Task: estimate the PBE0 result for SrMgHf7O16 [P1] (non-spin-polarized).
Answer: calculated smallest direct gap 6.34 eV and crystallographic density Dx 8.73 g cm⁻³

Q: What does HSE06+D3 give for NaGeSiN3 [Cm]?
A: The calculated smallest direct gap is 5.05 eV, the calculated band gap with SOC is 4.84 eV, the crystallographic density Dx is 4.16 g cm⁻³ and the ΔE vs. competing phases is 6 meV per atom.

Task: estimate the HSE result for spinel MgSc2Te4.
Answer: calculated smallest direct gap 1.13 eV

Q: What does HSE give for Mg2GaCr3S8 [R-3m]?
A: The calculated smallest direct gap is 2.38 eV and the calculated band gap with SOC is 2.37 eV.

Task: estimate the HSE result for Ba3SrNb2O9 [P6_3/mmc].
Answer: calculated smallest direct gap 4.96 eV

Task: estimate the HSE result for Sr2BeO3 [C2/c].
Answer: calculated smallest direct gap 5.33 eV

Task: estimate the HSE result for KVMoO6 [Pnma].
Answer: calculated smallest direct gap 4.55 eV, crystallographic density Dx 3.57 g cm⁻³ and ΔE vs. competing phases 21 meV per atom

Q: What does HSE give for CaCrF4 [I4/mcm]?
A: The calculated smallest direct gap is 5.04 eV.

Q: What does HSE give for verbeekite (PdSe2)?
A: The calculated smallest direct gap is 0.75 eV.

Q: What does HSE give for Ba3TiO5 [I4/mcm]?
A: The calculated smallest direct gap is 4.17 eV and the calculated band gap with SOC is 4.14 eV.

Q: What does HSE give for Ba3Bi2RuO9 [P-1]?
A: The calculated smallest direct gap is 1.33 eV and the calculated band gap with SOC is 1.18 eV.

Q: What does HSE give for cubic RuO4?
A: The calculated smallest direct gap is 3.56 eV and the calculated band gap with SOC is 3.56 eV.

Q: What does HSE give for BaMgSi [Pnma]?
A: The calculated smallest direct gap is 0.36 eV.

Task: estimate the HSE result for CsLuCdSe3 [Cmcm].
Answer: calculated smallest direct gap 3.12 eV and calculated band gap with SOC 2.99 eV

Task: estimate the HSE result for Cu3SnP7 [P21/m].
Answer: calculated smallest direct gap 1.23 eV

Task: estimate the r2SCAN+rVV10 result for CaMg2As2 [P-3m1].
Answer: calculated smallest direct gap 2.35 eV

Q: What does HSE give for Bi2NiO6 [P4_2/mnm]?
A: The calculated smallest direct gap is 0.49 eV.

Q: What does r2SCAN+U give for NiSeO3 [Pnma]?
A: The calculated smallest direct gap is 3.41 eV and the calculated band gap with SOC is 3.37 eV.

Q: What does HSE give for CaHf(BO3)2 [R-3]?
A: The calculated smallest direct gap is 6.99 eV and the calculated band gap with SOC is 6.98 eV.

Task: estimate the HSE result for Sr3Ga2O6 [R-3m].
Answer: calculated smallest direct gap 4.46 eV

Task: estimate the HSE result for La5O2NS4 [C2/m].
Answer: calculated smallest direct gap 2.76 eV and calculated band gap with SOC 2.27 eV

Q: What does HSE give for BiAlTeO6 [P312]?
A: The calculated smallest direct gap is 4.08 eV, the calculated band gap with SOC is 3.22 eV, the crystallographic density Dx is 6.84 g cm⁻³ and the ΔE vs. competing phases is -29 meV per atom.

Q: What does r²SCAN give for CoF2 [P42/mnm]?
A: The calculated smallest direct gap is 1.80 eV.

Q: What does HSE give for Li2SrSnTe4 [I-42m]?
A: The calculated smallest direct gap is 1.15 eV.

Task: estimate the r2SCANh result for La5AgS8 [I-4].
Answer: calculated smallest direct gap 2.89 eV, calculated band gap with SOC 2.48 eV, crystallographic density Dx 5.29 g cm⁻³ and ΔE vs. competing phases 26 meV per atom

Task: estimate the HSE result for OsSbS [P2_1/c].
Answer: calculated smallest direct gap 2.04 eV
In the lab, it shows a band gap of 1.2 eV (thermal gap, from data above 700 K, resistivity vs temperature).

Q: What does HSE give for Föppl-structure Li2O2?
A: The calculated smallest direct gap is 4.45 eV.
As measured, it has an optical gap of 3.0 eV (powder, 295 K, UV/Vis diffuse reflectance).

Task: estimate the HSE result for KSr2ScSi2O8 [P-3m1].
Answer: calculated smallest direct gap 6.29 eV

Task: estimate the HSE result for Ag2(NO3)Br [Pnma].
Answer: calculated smallest direct gap 3.44 eV and calculated band gap with SOC 3.10 eV

Q: What does HSE give for chalcopyrite CdGeP2 [I-42d]?
A: The calculated smallest direct gap is 1.67 eV and the calculated band gap with SOC is 1.67 eV.
Experiment gives it a band gap of 1.72 eV (chalcopyrite) and a band gap of 1.8 eV (chalcopyrite, 298 K).

Q: What does HSE give for Cs2WO4 [Pnma]?
A: The calculated smallest direct gap is 6.56 eV.

Q: What does HSE give for Ca3GaAs3 [Pnma]?
A: The calculated smallest direct gap is 1.00 eV and the calculated band gap with SOC is 0.92 eV.